LDA gives α-cristobalite SiO2 in P41212 a density of 2.370 g/cc, a ⟨dNN⟩ of 1.602 Å, a lattice parameter a of 4.947 Å, a c-axis lattice parameter of 6.881 Å and a minimum distance from Si to any other atom of 1.602 Å. In experiments on it, the density is 2.3 g/cm³ (cristobalite, listed as specific gravity) and a = 4.973, c = 6.926 Å (diffraction).
PET-OMat-S (machine-learned potential) predicts that CuAl5 in Pmmn (remark: without LO-TO splitting) has a maximum zone-center phonon frequency (no LO-TO splitting) of 348 1/cm.
GFN1-xTB (tight binding) gives SnGe₃ in P-3m1, No. 164 ((0001)-plane biaxial strain: -1.6%) a mean atomic volume of 25.8 Å3/atom.
PBE predicts that gold in Fm-3m, No. 225 has a K0 of 141 GPa. Measurements on it find a bulk modulus of 173 GPa (fcc).
PBE+U predicts that Na₂AgMnO₃ in P4₂/mnm, No. 136 has a formation enthalpy of -1.45 eV atom⁻¹.
PBE+D3(BJ) predicts that TaReS₄ in P-6m2, No. 187 has a mean atomic volume of 17.9 Å3/atom.
GW (G0W0 from PBE) predicts that titanium orthosilicate in Cmmm, No. 65 (5 GPa) has a theoretical lowest direct band-gap energy E_dir of 2.898 eV.
PBEsol predicts that CrCdTe₂ in R3m, No. 160 has a magnetic moment of 1.00 μ_B/atom.
PW91 gives Mo₄IrPt₃ in Pmm2, No. 25 ((001)-plane biaxial strain: -1.5%) a density of states within about 0.2 eV of the Fermi energy of 0.555 states/eV per atom.
PBEsol gives LuScTa2O8 in P2 (-3% uniaxial strain along [001]) a lattice parameter a of 4.954 Å, a lattice constant b of 5.707 Å, a c-axis lattice parameter of 4.992 Å, a density of 8.355 g/cc, a ⟨dNN⟩ of 1.954 Å and a minimum first-shell distance around O of 1.891 Å.
r2SCAN gives bcc cesium a mean atomic volume of 122.5 Å3/atom. In experiments on it, the volume is 110.45 Å³/atom (5 K, diffraction).
PBE gives GaAl5P3As3 in Cm a density of 3.259 g/cc, a ⟨dNN⟩ of 2.410 Å, a lattice parameter a of 20.63 Å, a lattice constant b of 3.976 Å, a c-axis lattice parameter of 6.879 Å and a lattice parameter β (conventional cell) of 109.4 degrees.
PBEsol gives CoPd₂NiGe₄ in Pm, No. 6 ((001)-plane biaxial strain: +2%) a lattice parameter a of 5.671 Å, a lattice constant b of 3.492 Å, a c-axis lattice parameter of 5.922 Å, a density of 8.793 g/cc, a ⟨dNN⟩ of 2.403 Å and a minimum first-shell distance around Co of 2.388 Å.
PBE gives InVO₃ in R32, No. 155 a lattice parameter a of 5.364 Å, a c-axis lattice parameter of 14.07 Å, a density of 6.075 g/cc and a ⟨dNN⟩ of 2.054 Å.
SCAN predicts that a nanosheet of gallium(II) sulfide (uniaxially strained by +0.8% along a shortest lattice vector) has an EA of 3.55 eV.
PBE gives PZT 50/50 in Pmm2, No. 25 ((010)-plane biaxial strain: -1.2%) a lattice parameter a of 3.981 Å, a lattice constant b of 8.042 Å, a c-axis lattice parameter of 4.410 Å, a density of 7.639 g/cc, a ⟨dNN⟩ of 2.043 Å and a minimum first-shell distance around Ti of 1.755 Å.
HSEsol predicts that PbMgFeH6 in F-43m (at 8 GPa) has a theoretical energy gap of 2.05 eV.
PET-OMat-S (machine-learned potential) gives Ge₂N₂O in Cmc2₁, No. 36 a mean atomic volume of 14.2 Å3/atom. In experiments on Ge2N2O (Cmc21), the volume is 13.68 Å³/atom (diffraction).
PBE gives VWN₂ in Imm2, No. 44 ([001] axis strained uniaxially by +1.6%) a longest V–X distance (X = first-shell neighbor) of 2.144 Å and an average transverse strain of -0.299 %.
PET-OMat-S (machine-learned potential) gives WGeSi in I4mm, No. 107 (remark: without LO-TO splitting) a maximum zone-center phonon frequency (no LO-TO splitting) of 349 1/cm.
PBEsol predicts that Sr₂ZrRuO₆ in I4/m, No. 87 ((001)-plane biaxial strain: -4.5%) has a theoretical energy gap of 0.00 eV.
LDA+U predicts that Li₂TaAsO₆ in R-3, No. 148 (constrained to the Li₂TaNbO₆ lattice) has a theoretical energy gap of 1.99 eV.
PBE predicts that K₂TaNbO₆ in P4/mmm, No. 123 (10 GPa) has a relative volume change of -4.795 %.
PBE gives potassium lutetium sulfide in R-3m, No. 166 an average electron effective mass of 0.54 m0.
PBE gives In₂MnFeO₆ in P-6m2, No. 187 (applied [0001]–[1-100] shear of +1.12%) a largest on-site spin moment of 3.943 Bohr magnetons, an energy relative to the unstrained structure of 0.365 meV/atom and a shearing stress of 0.855 GPa.
PET-MAD-S 1.6+D3(BJ) (machine-learned potential) predicts that γ-indium monoselenide in R3m, No. 160 ((0001)-plane biaxial strain: +0.5%) (remark: without LO-TO splitting) has a maximum zone-center phonon frequency (no LO-TO splitting) of 232 1/cm. In experiments on unstrained InSe (gamma (layered), R3m), the highest zone-centre phonon is 227 cm⁻¹ (Raman).
rev-vdW-DF2 gives Mo₄STe₇ in Cm, No. 8 ((001)-plane biaxial strain: -2%) (remark: doubtful) an energy relative to the unstrained structure of 6.629 meV/atom.
r2SCAN predicts that Ta₂Nb₄S₁₅ in Cm, No. 8 has a mean distance between the S site and its first-shell neighbors of 2.487 Å.
PBEsol predicts that WMoO₆ in Imma, No. 74 has a lowest zone-centre optic mode frequency (negative when imaginary) of -272.9 1/cm.
PBEsol predicts that Cd₄SeTe₃ in Cm, No. 8 has an energy relative to the Pm phase of 0.39 meV/atom.
MACE-MPA-0 (machine-learned potential) predicts that LiAgCO₃ in Pm, No. 6 has a formation enthalpy of -1.41 eV atom⁻¹.
PET-OMat-S (machine-learned potential) gives ZrSn₃Te₈ in R-3m, No. 166 a Hill shear modulus of 8.65 GPa, an E_Hill of 22.77 GPa, an elastic constant C11 of 35.16 GPa, an elastic constant C12 of 15.54 GPa, an elastic constant C13 of 13.67 GPa and an elastic constant C33 of 30.48 GPa.